Calculated properties

With GGA-PBEsol, we obtain for Ti$_{3}$ZrO$_{8}$ (Pmmm) a calculated band gap of 1.83 eV. Calculations on In4PAs3 (R3m) (at 4 GPa) with PET-OMAD-S (machine-learned potential) yield a volume of 25.9 Å^3/atom. In the lab, unstrained SnKS2 (R-3m) shows a volume of 24.89 Å³/atom (diffraction). With GGA-PBEsol, we obtain for SnKS$_{2}$ (R$\bar{3}$m) ([0001] axis strained uniaxially by +1%) a volume of 24.9 Å^3/atom. Calculations on RuHfSr$_{2}$O$_{6}$ (I4/m) (-1% biaxial strain parallel to (100)) with RPBE yield a volume of 13.4 Å^3/atom. Calculations on AlGa3P4 (P-43m) (+2.4% biaxial strain in the (001) plane, other dimensions held) with GW (G0W0@PBEsol) yield a calculated minimum vertical band gap of 1.956 eV. Calculations on AlB$_{4}$N$_{3}$As$_{2}$ (Cm) with rev-vdW-DF2 (remark: doubtful) yield a m$_{e}$* of 0.60 m₀. Calculations on Li$_{3}$As (P6$_{3}$/mmc) (constrained to the Li$_{3}$Sb lattice) with r²SCAN yield a calculated band gap of 1.29 eV. With GGA-PBE, we obtain for Pt$_{2}$FeMn (P4/mmm) (constrained to the MnFeNi$_{2}$ lattice) an electronic DOS in a window of about ±0.2 eV centered on the Fermi energy of 1.125 states/eV per atom, an average Fermi velocity of 3.121 10⁵ m/s, a spin polarization near the Fermi level of 32.85 % and a maximum spin magnetic moment on a single atom of 2.512 μB. Calculations on W$_{2}$ZnMgO$_{8}$ (P2) ([001] axis strained uniaxially by +1.2%) with PET-OMAD-S+D3(BJ) (machine-learned potential) yield a volume of 10.8 Å^3/atom. Calculations on SiGeO$_{4}$ (Cmmm) (under biaxial strain of -2.25% in the (001) plane, other dimensions fixed) with GGA-PBEsol yield a frequency of the lowest Γ-point optical mode (negative values denote imaginary frequencies) of 163.4 cm-1, an average high-frequency dielectric constant of 3.781 and a directionally averaged long-wavelength refractive index of 1.945. With GGA-PBEsol, we obtain for CuCoRu$_{2}$ (Pmmm) (-1.5% biaxial strain parallel to (001)) (remark: doubtful) a volume of 11.9 Å^3/atom. With GGA-PBEsol, we obtain for WCrTiN$_{3}$ (P3m1) (external pressure of 6 GPa) a volume of 9.1 Å^3/atom. Calculations on Ni$_{2}$PtCoSi$_{4}$ (Pm) ([001] axis strained uniaxially by -1%) with r²SCAN yield an electronic DOS in a window of about ±0.2 eV centered on the Fermi energy of 0.263 states/eV per atom, a strain energy E$_{s}$ of 0.836 meV/atom and a uniaxial stress (+ tensile, − compressive) of -2.039 GPa. Calculations on Bi4S3Te3 (C2/m) (at 3 GPa) with r²SCAN+D3(BJ) yield a unit-cell edge length a of 19.95 angstrom, a unit cell dimension b of 4.131 angstrom, a c of 7.040 angstrom, a volumetric mass density of 7.554 g/cm^3 and an avg. NN distance r$_{NN}$ of 2.829 angstrom. With LDA (VWN), we obtain for ZnSnS$_{2}$ (P4mm) an electronic DOS in a window of about ±0.2 eV centered on the Fermi energy of 0.193 states/eV per atom and an average Fermi velocity of 4.310 10⁵ m/s. With LDA, we obtain for Cu2SSe (P4mm) an incompressibility of 54 GPa. With GGA-PBE, we obtain for Ga$_{6}$PAs$_{2}$Sb$_{3}$ (Pm) ([001] axis strained uniaxially by -1.5%) a volume of 26.0 Å^3/atom. With PBE+D3(BJ), we obtain for SiO$_{2}$ (I4/mcm) a hole eff. mass (directional harmonic avg.) of 2.705 m₀. Calculations on a sheet of C (+0.8% biaxial strain in its plane) with SCC-DFTB+LJ (tight binding) (remark: without LO-TO splitting) yield a highest optical phonon frequency at Γ of 1719 cm-1. Calculations on AuCuCoSn (P3m1) with PET-OMat-S (machine-learned potential) yield a formation enthalpy of 0.15 eV/atom. Calculations on CuPt-type GaInAs$_{2}$ (uniaxial [0001] strain of +1.5%, laterally clamped) with SevenNet-0+D3(BJ) (machine-learned potential) yield a strain energy E$_{s}$ of 1.671 meV/atom and a uniaxial stress (+ tensile, − compressive) of 1.389 GPa. With PET-OMat-S (machine-learned potential), we obtain for PtCo$_{2}$Fe (Pmm2) ([010] axis strained uniaxially by +0.8%) a volume of 12.5 Å^3/atom. Calculations on NaPt2S3 (R-3m) with rSCAN yield a calculated minimum vertical band gap of 1.209 eV. Calculations on Al$_{2}$AsSb (R3m) with MACE-MPA-0+D3(BJ) (machine-learned potential) yield a C$_{44}$ of 25.16 GPa. With GGA-PBEsol, we obtain for Sc4AlN5 (Immm) (+3% biaxial strain in the (001) plane) a strain energy E$_{s}$ of 27.86 meV/atom and a mean in-plane stress (negative in compression) of 13.55 GPa. With r²SCAN, we obtain for PtSn2 (P31m) (on the lattice of PtBi2) an electronic DOS in a window of about ±0.4 eV centered on the Fermi energy of 0.552 states/eV per atom. With revPBE, we obtain for a free-standing 2D crystal of GeS (-1.2% in-plane biaxial strain) a calculated minimum vertical band gap of 1.912 eV. Calculations on AlGaInLuO$_{6}$ (Cm) with WC (remark: doubtful: it includes the strain energy of another functional's geometry) yield a formation enthalpy of -2.48 eV/atom. Calculations on Sn$_{6}$Pt$_{4}$CoMg$_{4}$ (R3m) with GGA-PBE yield a total magnetic moment per atom of 0.00 Bohr magnetons per atom. Calculations on Sr2HfTiO6 (P4/mmm) with TASK (remark: doubtful) yield a hole eff. mass (directional harmonic avg.) of 1.354 m₀. Calculations on NiCoSi$_{2}$ (Pmm2) (sheared by +1.5% between the [001] and [010] axes) with LDA yield an electronic DOS in a window of about ±0.2 eV centered on the Fermi energy of 0.452 states/eV per atom, an average Fermi velocity of 3.360 10⁵ m/s, a maximum spin magnetic moment on a single atom of 0.000 μB, a strain energy E$_{s}$ of 1.215 meV/atom and a stress in shear of 2.375 GPa. Calculations on Ga$_{2}$InAlO$_{6}$ (R3) with GGA-PBEsol yield a calculated minimum vertical band gap of 2.703 eV.